Crystal  Symmetry  Case  measured  Theory  Result
FeCo3Pt  P21/m  -  -  r2SCAN  unit-cell parameter a 5.759 Å; unit cell dimension b 3.630 Å; c 5.786 Å; density 11.74 g cm⁻³; mean NN distance 2.468 Å; lattice parameter β (conventional cell) 91.05 °
YTaN2O  P21/c  -  -  PBEsol  unit-cell parameter a 5.585 Å; unit cell dimension b 5.592 Å; c 7.858 Å; density 8.494 g cm⁻³; mean NN distance 2.073 Å; lattice parameter β (conventional cell) 90.06 °
TiMnO3  R3c  -2.4% biaxial strain in the (0001) plane  unstrained TiMnO3 (LiNbO3 structure (TiMnO3 II), R3c): a = 5.205, c = 13.7 Å; unstrained TiMnO3 (LiNbO3 structure (TiMnO3-II), R3c): density = 4.68 g/cm³  r2SCAN  unit-cell parameter a 5.051 Å; c 14.14 Å; density 4.809 g cm⁻³; mean NN distance 1.901 Å; minimum first-shell distance around Mn 2.057 Å; maximum first-shell Mn–neighbour separation r$_{max}$ 2.208 Å
Al4 Cu2 Ir1  #65  at 4.5 GPa  -  r2SCAN  unit-cell parameter a 6.026 Å; unit cell dimension b 8.024 Å; c 4.033 Å; density 7.277 g cm⁻³; mean NN distance 2.504 Å; minimum first-shell distance around Cu 2.500 Å
C$_4$H$_5$NO$_4$S  #2  +1% biaxial strain in the (100) plane  C4H5NO4S (P-1): a = 6.331, b = 7.472, c = 7.715 Å (150 K, X-ray diffraction, on the paper's own axes)  r2SCAN+D3(BJ)  unit-cell parameter a 6.133 Å; unit cell dimension b 7.462 Å; c 7.696 Å; density 1.824 g cm⁻³; mean NN distance 1.205 Å; minimum first-shell distance around H 1.050 Å
VPd5  Cmmm  -2.4% biaxial strain in the (100) plane  -  r2SCAN  unit-cell parameter a 4.006 Å; unit cell dimension b 11.38 Å; c 3.806 Å; density 11.16 g cm⁻³; mean NN distance 2.654 Å; minimum first-shell distance around V 2.653 Å
Ge4 Pd3 Sr2 Zn1  #115  +0.5% uniaxial strain along [001]  -  r2SCAN  unit-cell parameter a 4.369 Å; c 10.41 Å; density 7.106 g cm⁻³; mean NN distance 2.706 Å; minimum first-shell distance around Ge 2.540 Å; maximum first-shell Ge–neighbour separation r$_{max}$ 2.575 Å
Cu2SO3  P21/c  +1.6% biaxial strain in the (010) plane  -  r2SCAN  unit-cell parameter a 4.308 Å; unit cell dimension b 7.162 Å; c 9.630 Å; density 4.946 g cm⁻³; mean NN distance 1.706 Å; minimum first-shell distance around S 1.520 Å
pyrite-type PtN$_2$  -  -  a = 4.804 Å (synchrotron X-ray diffraction)  HSE06  unit-cell parameter a 4.783 Å; density 13.54 g cm⁻³; mean NN distance 1.632 Å; minimum first-shell distance around N 1.414 Å; maximum first-shell N–neighbour separation r$_{max}$ 1.414 Å
Hf3 N8 Sc5  #166  -  -  r2SCAN  unit-cell parameter a 6.371 Å; c 15.61 Å; density 7.921 g cm⁻³; mean NN distance 2.243 Å
Al1 Fe1 Ga1  #107  -  -  HSE06  unit-cell parameter a 3.001 Å; c 8.304 Å; density 6.775 g cm⁻³; mean NN distance 2.474 Å; minimum first-shell distance around Ga 2.499 Å; maximum first-shell Ga–neighbour separation r$_{max}$ 3.001 Å
ordered BaIn$_{2.5}$Al$_{1.5}$  #115  -1.5% biaxial strain in the (001) plane  -  r2SCAN  unit-cell parameter a 4.768 Å; c 11.86 Å; density 5.729 g cm⁻³; mean NN distance 2.971 Å; minimum first-shell distance around Al 2.741 Å; maximum first-shell Al–neighbour separation r$_{max}$ 2.784 Å
Al4 Cu1 Ru1  #123  +2.25% biaxial strain in the (001) plane  -  r2SCAN  unit-cell parameter a 4.205 Å; c 5.662 Å; density 4.519 g cm⁻³; mean NN distance 2.529 Å; minimum first-shell distance around Al 2.527 Å; maximum first-shell Al–neighbour separation r$_{max}$ 2.543 Å
AgSn2InTe4  P2/m  +3% biaxial strain in the (100) plane  -  r2SCAN  unit-cell parameter a 7.306 Å; unit cell dimension b 4.526 Å; c 7.813 Å; density 6.668 g cm⁻³; mean NN distance 3.086 Å; minimum first-shell distance around In 3.073 Å
As2 Bi6 Sb1 Sn3  #12  -  -  r2SCAN  unit-cell parameter a 7.689 Å; unit cell dimension b 13.14 Å; c 7.538 Å; density 8.685 g cm⁻³; mean NN distance 3.057 Å; lattice parameter β (conventional cell) 109.1 °
Cu2 Mn3 Zn3  #71  -  -  r2SCAN  unit-cell parameter a 3.726 Å; unit cell dimension b 3.907 Å; c 14.95 Å; density 7.446 g cm⁻³; mean NN distance 2.588 Å
Se3 V2  #12  -1.6% uniaxial strain along [010]  -  r2SCAN+D3(BJ)  unit-cell parameter a 13.06 Å; unit cell dimension b 3.145 Å; c 11.40 Å; density 5.868 g cm⁻³; mean NN distance 2.454 Å; minimum first-shell distance around Se 2.417 Å
Y4Pt3Ga  Pmm2  +1% biaxial strain in the (001) plane  -  r2SCAN  unit-cell parameter a 3.855 Å; unit cell dimension b 4.458 Å; c 10.57 Å; density 9.238 g cm⁻³; mean NN distance 2.867 Å; minimum first-shell distance around Ga 2.759 Å
chalcostibite CuSbS$_2$  #62  -2.4% uniaxial strain along [010]  CuSbS2 (orthorhombic chalcostibite, Pnma): a = 6.021, b = 3.802, c = 14.501 Å (powder XRD, on the paper's own axes); unstrained CuSbS2 (chalcostibite, Pnma): density = 4.959 g/cm³ (natural mineral, specific gravity)  HSE06  unit-cell parameter a 6.074 Å; unit cell dimension b 3.711 Å; c 14.71 Å; density 4.998 g cm⁻³; mean NN distance 2.345 Å; minimum first-shell distance around Sb 2.428 Å
Pd1 Ti1  #221  at 16 GPa  Pd1 Ti1 (Pm-3m) at ambient pressure: a = 3.18 Å (diffraction)  r2SCAN  unit-cell parameter a 3.076 Å; density 8.804 g cm⁻³; mean NN distance 2.664 Å; mean Pd-site bond distance (CN = 8) 2.664 Å
Au1 K3 O2 Rb2 Te1  #115  -  -  HSE06  unit-cell parameter a 5.563 Å; c 9.268 Å; density 3.733 g cm⁻³; mean NN distance 2.606 Å
As1 Na6 P1 S8  #6  -2% uniaxial strain along [001]  -  r2SCAN  unit-cell parameter a 6.775 Å; unit cell dimension b 8.599 Å; c 7.176 Å; density 1.987 g cm⁻³; mean NN distance 2.330 Å; minimum first-shell distance around P 2.039 Å
BaZrPd2Sb2  P-3m1  +1.5% biaxial strain in the (0001) plane  -  r2SCAN  unit-cell parameter a 4.650 Å; c 8.131 Å; density 7.470 g cm⁻³; mean NN distance 2.915 Å; minimum first-shell distance around Sb 2.764 Å; maximum first-shell Sb–neighbour separation r$_{max}$ 3.528 Å
Ge2 Mn2 U1  #139  +2.4% biaxial strain in the (001) plane  unstrained Ge2 Mn2 U1 (ThCr2Si2 type, I4/mmm): a = 3.993, c = 10.809 Å  PBEsol  unit-cell parameter a 3.950 Å; c 10.37 Å; density 10.12 g cm⁻³; mean NN distance 2.529 Å; minimum first-shell distance around Mn 2.398 Å; maximum first-shell Mn–neighbour separation r$_{max}$ 2.398 Å